| Crystal | Space group | Case | Theory | Remark | Result | experimental value |
|---|---|---|---|---|---|---|
| In2CdSe4 | No. 121 | -2.4% (001) biaxial strain | PBEsol | - | lattice constant a 5.633 Å; lattice parameter c 12.09 Å; ρ 5.697 g/cc; mean nearest-neighbour distance 2.602 Å; d_min(In–first shell) 2.595 Å; d_max from In to its first coordination shell 2.595 Å | unstrained In2CdSe4 (tetragonal pseudocubic, P-42m): density 5.54 g/cm³ |
| Ti3ZrO8 | No. 115 | +2.4% (001) biaxial strain | GFN1-xTB (tight binding) | - | V/N 11.1 Å³ per atom | - |
| Pt2ZrSe6 | No. 164 | - | LDA | doubtful: it includes the strain energy of another functional's geometry | formation energy per atom -0.71 eV atom⁻¹ | - |
| TiZrBa2O6 | No. 123 | uniaxially strained by +3% along [110] | r2SCAN | - | lattice constant a 4.168 Å; lattice parameter c 8.118 Å; ρ 6.005 g/cc; mean nearest-neighbour distance 2.192 Å; d_min(Zr–first shell) 2.084 Å; d_max from Zr to its first coordination shell 2.126 Å | - |
| ReMoS4 | - | 2D sheet, +3% in-plane biaxial strain | LDA | - | workfunction 4.64 eV | - |
| ZrHfSr2O6 | No. 12 | - | MACE-MPA-0 (machine-learned potential) | - | formation energy per atom -3.48 eV atom⁻¹ | - |
| NbZr2N3 | No. 71 | - | PBE | - | V/N 11.7 Å³ per atom | - |
| TiHfPb2O6 | No. 99 | - | PBEsol+U | - | calculated direct band gap 2.772 eV | - |
| InAuTe2 | No. 166 | - | PBE | - | density of electronic states g(E) within roughly 0.2 eV on either side of the Fermi level 0.553 states/eV per atom; mean Fermi speed 7.836 10⁵ m/s | - |
| CoZnRb2Cl6 | No. 164 | - | r2SCAN | - | calculated band gap 0.00 eV | - |
| Al2GaB3As6 | No. 156 | - | PBEsol | - | B0 91 GPa | - |
| GaP | No. 194 | - | HSE06 | - | calculated direct band gap 1.556 eV | GaP (F-43m): smallest direct gap 2.74 eV (gap at the Γ point) |
| PbSi4C5 | No. 156 | - | PET-OMAD-S (machine-learned potential) | - | second-order elastic constant C44 98.61 GPa | - |
| ReSSe | No. 164 | constrained to the NbSSe lattice | vdW-DF-cx | - | calculated band gap 0.00 eV | unstrained ReSSe (alloy, P-1): optical gap 1.39 eV (exciton peak in optical absorption) |
| Ni2Pt4Ge3 | No. 38 | uniaxially strained by -1% along [001] | PBEsol | - | calculated band gap 0.00 eV | - |
| Ti3WSi4 | No. 25 | pressurized to 6 GPa | PBEsol | - | density of electronic states g(E) within roughly 0.2 eV on either side of the Fermi level 0.476 states/eV per atom | - |
| Ge3Sn3N8 | R3 | - | PET-OMAD-S (machine-learned potential) | without LO-TO splitting | top zone-centre optical mode 789 cm⁻¹ | - |
| Cu5Ir | No. 12 | - | vdW-DF | - | V/N 13.2 Å³ per atom | - |
| SnMnN2 | No. 156 | - | rev-vdW-DF2 | - | density of electronic states g(E) within roughly 0.2 eV on either side of the Fermi level 0.443 states/eV per atom; mean Fermi speed 3.188 10⁵ m/s; degree of spin polarisation around EF -18.14 %; maximum site-projected spin moment 2.193 μ_B | - |
| AgPb3 | I4/mmm | - | PBE | - | density of electronic states g(E) within roughly 0.2 eV on either side of the Fermi level 0.419 states/eV per atom; mean Fermi speed 9.990 10⁵ m/s | - |
| Ni2BaP2O8 | No. 148 | - | PBE+U | - | magnetic moment per atom 0.00 μB per atom | - |
| GeSc2Se2Te2 | No. 166 | pressurized to 4 GPa | PBE+D3(BJ) | - | lattice constant a 3.652 Å; lattice parameter c 44.16 Å; ρ 5.623 g/cc; mean nearest-neighbour distance 2.646 Å; d_min(Te–first shell) 2.760 Å; d_max from Te to its first coordination shell 2.760 Å | - |
| AgSbSe2 | No. 123 | - | r2SCAN | - | density of electronic states g(E) within roughly 0.2 eV on either side of the Fermi level 0.269 states/eV per atom; mean Fermi speed 4.011 10⁵ m/s | - |
| SnSi5 | No. 119 | uniaxially strained by -1.2% along [100] | HSE06@PBE | - | calculated band gap 0.76 eV | - |